Computed values

Formula & Space group & System & Functional & Remark & Result & experiment \\
\hline
clinopyroxene MgGeO3 & - & +3% axial strain in the [001] direction & SevenNet-l3i5+D3(BJ) (machine-learned potential) & - & volume per atom 11 Å³/atom & unstrained MgGeO3 (C2/c): volume = 10.88 Å³/atom (293 K, diffraction) \\
rock-salt NaCl & Fm-3m & -1% uniaxial strain along [001] & PBEsol & without LO-TO splitting & top zone-centre optical mode 186 cm⁻¹ & NaCl (Fm-3m): highest zone-centre phonon = 164 cm⁻¹ (film, far-infrared transmission) \\
orthorhombic BeZnSeTe & Pmm2 & +3.6% (100) biaxial strain & PBE+D3(BJ) & - & volume per atom 24 Å³/atom & - \\
cubic MgInGe & F-43m & - & LDA & - & wavenumber of the lowest-lying optical phonon at the Brillouin zone centre (negative if imaginary) 129.7 cm⁻¹ & - \\
trigonal ordered HgS0.5Se0.5 & P3m1 & -2.4% (0001) biaxial strain & PBEsol & - & wavenumber of the lowest-lying optical phonon at the Brillouin zone centre (negative if imaginary) 19.36 cm⁻¹ & - \\
tetragonal Li2CaGeO4 & I-42m & -0.5% (001) biaxial strain & rigid-ion Morse (force field) & - & strain energy per atom 0.345 meV per atom; average in-plane stress (tensile positive) -0.999 GPa & - \\
CdI2-type HfSe2 & - & - & HSEsol & - & calculated E_g (direct) 2.099 eV & smallest direct gap = 2.02 eV (1T, reflectivity) \\
wurtzite CdSe & - & - & LDA & - & B_0 56 GPa & bulk modulus = 53 GPa (wurtzite) \\
hcp Co & P63/mmc & - & r²SCAN & - & N(E) within ~0.2 eV of E_F 0.773 states/eV per atom; spin polarization near the Fermi level -68.76 %; largest on-site spin moment 1.934 μB & ordered moment = 1.71 μB (powder, for Co) \\
LaRh3Si2 & P6/mmm & - & r²SCAN & - & formation energy -1.1 eV per atom & - \\
tetragonal ordered Zr0.5Ti0.5O2 & P-4m2 & - & PBE & doubtful & directionally averaged hole effective mass (harmonic mean) 1.629 m_0 & - \\
monoclinic Mg2CdCaSe4 & Cm & +3% (001) biaxial strain & r²SCAN & - & directionally averaged hole effective mass (harmonic mean) 0.835 m_0; strain energy per atom 7.848 meV per atom; average in-plane stress (tensile positive) 1.446 GPa & - \\
As3Ga3N4Sb2 & P3m1 & at 1 GPa & r²SCAN & - & calculated bandgap 0.0 eV & - \\
orthorhombic HfMoC & Pnma & - & MACE-MPA-0 (machine-learned potential) & - & VRH shear modulus G 48.96 GPa; Hill-averaged Young's modulus 135.0 GPa & - \\
trigonal PbIrPAs & P3m1 & -2% (0001) biaxial strain & LDA & - & N(E) within ~0.2 eV of E_F 0.441 states/eV per atom; Fermi velocity averaged over the Fermi surface 6.521 10⁵ m/s & - \\
PdAuSn2 & P-3m1 & +1% uniaxial strain along [0001] & PBE & - & volume per atom 22 Å³/atom & - \\